{"compound": "CsMn2P2", "space_group": "I4/mmm", "system": "-0.8% biaxial strain in the (001) plane", "method": "PW91", "V/N [Å^3/atom]": 21, "experiment": "unstrained CsMn2P2 (I4/mmm): volume 23.87 Å³/atom (diffraction)"}